Computed values

Calculations on tetragonal Cs2AgSbI6 (space group P4/mmm) with SevenNet-l3i5 (machine-learned potential) yield a mean atomic volume of 45.1 Å^3/atom.
With vdW-DF-C09, we obtain for MnP-type FeP (space group Pnma) (+2% biaxial strain parallel to (010)) a net magnetic moment μ of 0.00 μB/atom.
With DFT-r2SCAN, we obtain for hexagonal LiHf5 (space group P-62m) a density of states within about 0.2 eV of the Fermi energy of 1.068 states/eV per atom.
Calculations on trigonal CsTlTiBr6 (space group P3m1) with DFT-PBE yield a mean atomic volume of 36.9 Å^3/atom.
Calculations on rhombohedral GaAl6P7 (space group R3m) (+3% strain along the [1-100] axis, no transverse cell relaxation) with MACE-MPA-0+D3(BJ) (machine-learned potential) yield an energy relative to the unstrained structure of 9.340 meV atom⁻¹ and a σ_uniaxial (tensile > 0) of 4.878 GPa.
With PBE+D3(BJ), we obtain for orthorhombic Ga2NP (space group Amm2) a mean atomic volume of 16.3 Å^3/atom.
With DFT-PBE, we obtain for tetragonal Sr3VMoO7 (space group I4mm) a net magnetic moment μ of 0.05 μB/atom.
Calculations on Sc4AlN5 (space group C2/m) with DFT-PBE (remark: doubtful: the gap is so narrow that the bands may be inverted) yield an electron effective mass m* of 0.27 mₑ.
Calculations on tetragonal Ga4SbAs2P (space group P-42m) (+3% biaxial strain parallel to (001)) with DFT-PBE yield a cell length a of 5.991 Å, a c-axis length of 5.645 Å, a ρ_calc of 4.766 g cm⁻³, an average nearest-neighbor distance ⟨dNN⟩ of 2.506 Å, a minimum first-shell distance around As of 2.538 Å and a longest As–X distance (X = first-shell neighbor) of 2.538 Å.
With DFT-PBE, we obtain for tetragonal ZnPbO2 (space group P4mm) (pressurized to 3 GPa) a calculated direct gap Eg,dir of 1.850 eV.
Calculations on orthorhombic AgNO2 (space group Imm2) (+2.4% axial strain in the [100] direction) with DFT (LDA) (remark: without LO-TO splitting) yield a highest-frequency Γ mode without LO–TO splitting of 1303 cm^-1.
With PET-OMAD-S (machine-learned potential), we obtain for Si2C (space group P-3m1) a mean atomic volume of 14.9 Å^3/atom.
With DFT-PBE, we obtain for Sn3C2Ge (space group I-4m2) (+0.75% uniaxial strain along [110]) a mean atomic volume of 20.3 Å^3/atom.
Calculations on rhombohedral Mg2AsBr (space group R3m) (pressurized to 8 GPa) with HSE06@PBE yield a calculated direct gap Eg,dir of 1.109 eV.
Calculations on trigonal Ca2NH (space group P-3m1) with GW (G₀W₀@PBE) yield a calculated direct gap Eg,dir of 2.603 eV.
With DFT-PBEsol, we obtain for CdZnTe2 (space group P-4m2) a cell length a of 4.427 Å, a c-axis length of 6.321 Å, a ρ_calc of 5.805 g cm⁻³, an average nearest-neighbor distance ⟨dNN⟩ of 2.685 Å, a minimum first-shell distance around Cd of 2.795 Å and a longest Cd–X distance (X = first-shell neighbor) of 2.795 Å.
With DFT-PBE, we obtain for trigonal LaYLu2O6 (space group P-3m1) a softest optical mode frequency at q = 0 (negative if unstable) of 58.39 cm^-1, a mean high-frequency relative permittivity of 4.125, a directionally averaged long-wavelength refractive index of 2.031 and a linear birefringence (e-ray index minus o-ray index) of -0.038.
Calculations on hexagonal HfSiO4 (space group P-6m2) (under biaxial strain of -4.5% in the (0001) plane, other dimensions fixed) with DFT-PBEsol (remark: without LO-TO splitting) yield a highest-frequency Γ mode without LO–TO splitting of 1339 cm^-1. Experimentally, unstrained HfSiO4 (I41/amd) has a highest zone-centre phonon of 1018 cm⁻¹ (Raman spectroscopy).
With DFT-PBEsol, we obtain for hexagonal In2ScGaO6 (space group P-6m2) (using the In2ScAlO6 cell parameters) a bulk modulus of 195 GPa.
With DFT (LDA), we obtain for tetragonal WSiC2 (space group P-4m2) a mean atomic volume of 11.4 Å^3/atom.
With DFT-r2SCAN, we obtain for CoCu2Al (space group P4mm) (remark: doubtful: it includes the strain energy of another functional's geometry) a formation energy from the elements of -0.12 eV/atom.
Calculations on hexagonal AgZn3 (space group P-6m2) (+1.2% biaxial strain parallel to (0001)) with DFT-PBE (remark: doubtful) yield a density of states within about 0.2 eV of the Fermi energy of 0.224 states/eV per atom, a Fermi-surface average of vF of 11.77 10⁵ m/s, an energy relative to the unstrained structure of 1.152 meV atom⁻¹ and a half-trace of the in-plane stress tensor (compression negative) of 1.402 GPa.
Calculations on monoclinic Mg3SnZn2O6 (space group Cm) with DFT-PBEsol yield a hole effective mass (harmonic mean over directions) of 1.953 mₑ.
With DFT-PBEsol, we obtain for rhombohedral SnSi4C5 (space group R3m) (-0.8% axial strain in the [1-100] direction) a c-axis length of 39.20 Å, a ρ_calc of 4.263 g cm⁻³, an average nearest-neighbor distance ⟨dNN⟩ of 1.899 Å, a minimum first-shell distance around Sn of 2.049 Å, a longest Sn–X distance (X = first-shell neighbor) of 2.191 Å and a mean ε_trans of 0.135 %.
With B3LYP, we obtain for MoWSSe3 (space group P3m1) (+1.5% uniaxial strain along [0001]) a calculated direct gap Eg,dir of 1.812 eV.
With PET-OMat-S (machine-learned potential), we obtain for rhombohedral PdCo3GeSi3 (space group R3) a bulk modulus of 181 GPa.
Calculations on tetragonal Bi2FeAlO6 (space group P4/mmm) with DFT-PBEsol yield a density of states within about 0.2 eV of the Fermi energy of 0.306 states/eV per atom and a spin polarisation near the Fermi level of -58.44 %.
With PBE+U, we obtain for RbCr2F7 (space group P2/m) a formation energy from the elements of -3.06 eV/atom.
With DFT (LDA), we obtain for CdI2-type NiO2 (+1.5% biaxial strain parallel to (0001)) (remark: doubtful) a static dielectric constant of 17.2.
With DFT-PBEsol, we obtain for rutile VO2 (space group P42/mnm) a mean atomic volume of 9.6 Å^3/atom. As measured, VO2 (P42/mnm) has a volume of 9.77 Å³/atom (diffraction).
With PBE+D3(BJ), we obtain for klockmannite CuSe a cell length a of 3.984 Å, a c-axis length of 17.23 Å, a ρ_calc of 5.994 g cm⁻³, an average nearest-neighbor distance ⟨dNN⟩ of 2.360 Å and a minimum pair distance r_min around Cu sites of 2.300 Å. Measurements on CuSe (P63/mmc) find a = 3.94, c = 17.26 Å (hexagonal) and a density of 5.99 g/cm³ (klockmannite, natural mineral).
Calculations on trigonal SiGe (space group P3m1) with Tersoff (force field) yield a softest optical mode frequency at q = 0 (negative if unstable) of 99.09 cm^-1.